r²SCAN run on Ta3MoAs4 (C2) finished: mass density = 11.43 g/cm^3, average nearest-neighbor distance ⟨dNN⟩ = 2.591 Å, unit cell dimension a = 4.849 Å, length of lattice vector b = 11.61 Å, c-axis length = 4.848 Å, conventional unit-cell parameter β = 90.42 degrees
GGA-PBEsol run on Zn2GaZr (I4/mmm) finished: mass density = 7.341 g/cm^3, average nearest-neighbor distance ⟨dNN⟩ = 2.800 Å, unit cell dimension a = 3.960 Å, c-axis length = 8.415 Å, average of the 12 shortest interatomic distances from the Zn site = 2.859 Å
HSE run on ZnBa2P2 (Ibam) finished: mass density = 4.664 g/cm^3, average nearest-neighbor distance ⟨dNN⟩ = 2.790 Å, unit cell dimension a = 6.790 Å, length of lattice vector b = 13.17 Å, c-axis length = 6.400 Å, average distance between P and its 2 nearest neighbours = 2.513 Å [lab value: a = 6.756, b = 13.108, c = 6.385 Å (single crystal, single-crystal X-ray diffraction, on the paper's own axes)]
r²SCAN run on BiCd2Ba4As3 (Cm) finished: mass density = 5.782 g/cm^3, average nearest-neighbor distance ⟨dNN⟩ = 3.003 Å, unit cell dimension a = 17.64 Å, length of lattice vector b = 4.704 Å, c-axis length = 8.361 Å, conventional unit-cell parameter β = 90.87 degrees
r²SCAN run on Au3Sn6BiSb2 (C2/m) finished: mass density = 9.299 g/cm^3, average nearest-neighbor distance ⟨dNN⟩ = 2.888 Å, unit cell dimension a = 7.362 Å, length of lattice vector b = 12.68 Å, c-axis length = 7.146 Å, conventional unit-cell parameter β = 110.0 degrees
r²SCAN run on Mn2ZrAs2 (I4/mmm) finished: mass density = 7.021 g/cm^3, average nearest-neighbor distance ⟨dNN⟩ = 2.576 Å, unit cell dimension a = 3.714 Å, c-axis length = 12.03 Å, average of the 4 shortest interatomic distances from the Mn site = 2.481 Å
r²SCAN run on BaIrRh (Imma) finished: mass density = 11.79 g/cm^3, average nearest-neighbor distance ⟨dNN⟩ = 2.882 Å, unit cell dimension a = 5.336 Å, length of lattice vector b = 5.702 Å, c-axis length = 8.008 Å, average of the 16 shortest interatomic distances from the Ba site = 3.301 Å
r²SCAN run on FeCaSrBaO5 (Imm2) finished: mass density = 5.239 g/cm^3, average nearest-neighbor distance ⟨dNN⟩ = 2.149 Å, unit cell dimension a = 3.794 Å, length of lattice vector b = 5.883 Å, c-axis length = 11.38 Å, average distance between Sr and its 7 nearest neighbours = 2.504 Å